Computed values

## trirutile-type MgTa2O6
SCAN results
calculated Eg^dir: 3.340 eV
expt.: band gap 4.28 eV (absorption edge in optical transmission)

## Al2PAs(110) surface (Pmn21, orthorhombic), 13.6 Å film
GGA-PBE results
calculated Eg^dir: 1.783 eV

## orthorhombic PbF2(001) surface, 3.8 Å film
HSE06@PBE results
calculated Eg^dir: 5.909 eV
expt.: bulk PbF2 (CaF2 type, Fm-3m): band gap 5.0 eV (approximate)

## monoclinic GeP (C2/m), sheet, 2 layers
PBE0@PBE results
calculated Eg^dir: 2.531 eV
expt.: bulk GeP (C2/m): band gap 0.9 eV